- triclinic ZrSnS<sub>3</sub>Te (P1), 1/1 SL: r²SCAN formation energy -0.78 eV/atom
- orthorhombic ordered Si<sub>0.5</sub>Ge<sub>0.5</sub>S<sub>2</sub> (Pccm), 1/1 SL: r2SCAN+D3(BJ) formation energy -0.63 eV/atom
- MgI2, sheet, two layers, parallel, I over a deeper I: PET-MAD-S 1.6+D3(BJ) (machine-learned potential) interlayer binding energy of the bilayer 0.190 J/m²
- cubic ordered InSb<sub>0.75</sub>P<sub>0.25</sub> (P-43m): LDA formation energy -0.08 eV/atom
- C15 HfFe<sub>2</sub> (Fd-3m): MACE-MPA-0 (machine-learned potential) volume per atom 14.3 Å^3/atom
- rhombohedral ordered Cd<sub>0.5</sub>Zn<sub>0.25</sub>Hg<sub>0.25</sub>S<sub>0.5</sub>Se<sub>0.5</sub> (R3m), 1/1 SL: PET-OMAD-S (machine-learned potential) elastic stiffness constant C<sub>44</sub> 15.29 GPa, Poisson's ratio from the Hill-averaged bulk and shear moduli 0.359, isotropic aggregate V<sub>P</sub> 3.714 km/s, speed of sound (shear waves, polycrystal) 1.742 km/s, Debye temperature Θ<sub>D</sub> from the average sound velocity 199.4 K
- trigonal ordered Zr<sub>0.5</sub>Ti<sub>0.5</sub>Se<sub>2</sub> (P-3m1), 2/2 SL: PBE+D3(BJ) ρ<sub>calc</sub> 5.637 g/cc, mean nearest-neighbour (NN) spacing 2.617 Å, unit cell dimension a 3.614 Å, unit-cell edge length c 23.70 Å, Zr–neighbour distance averaged over the 6 closest atoms 2.665 Å, Ti–neighbour distance averaged over the 6 closest atoms 2.570 Å
- GeBiSbTe4, 2D form, bilayer, one layer rotated by 180°, Te over deeper-lying Te: HSE06 (remark: doubtful) E<sub>vac</sub> − E<sub>VBM</sub> 5.44 eV
- tetragonal NaInSe<sub>2</sub> (I-42d): WC (remark: doubtful: it includes the strain energy of another functional's geometry) formation energy -0.78 eV/atom
- MoSe<sub>2</sub> (molybdenum(IV) selenide), isolated sheet, 2L, parallel orientation, Se eclipsing Se: PBE+D3(BJ) unit cell dimension a 3.277 Å, mean nearest-neighbour (NN) spacing 2.528 Å, thickness t measured between outermost atomic centres 10.36 Å, interlayer separation d (center to center) 7.007 Å
- chalcopyrite ZnGeAs2 (I-42d): LDA volume per atom 22.4 Å^3/atom [lab value: volume = 22.40 Å³/atom (diffraction)]
- orthorhombic ordered Ta<sub>0.5</sub>Nb<sub>0.5</sub>WMo (Amm2), 1/1 SL: LDA formation energy -0.08 eV/atom
- tetragonal ordered Mg<sub>0.5</sub>Cd<sub>0.5</sub>O (P-4m2): WC elastic stiffness constant C<sub>33</sub> 124.1 GPa, elastic stiffness constant C<sub>44</sub> 45.56 GPa, highest zone-center phonon frequency of the computed cell 501.3 cm-1, Poisson's ratio from the Hill-averaged bulk and shear moduli 0.388, isotropic aggregate V<sub>P</sub> 5.367 km/s, speed of sound (shear waves, polycrystal) 2.299 km/s
- tetragonal LaPd<sub>2</sub>Ge<sub>2</sub> (I4/mmm): PBE+SOC DOS within ~0.4 eV of E<sub>F</sub> 0.577 states/eV per atom
- Al4PAs2Sb (Amm2): PBE hole effective mass (harmonic mean over directions) 0.230 mₑ
- tetragonal TiGaAl<sub>2</sub>As<sub>4</sub> (P-4m2): rVV10 total magnetic moment per atom 0.12 μ_B/atom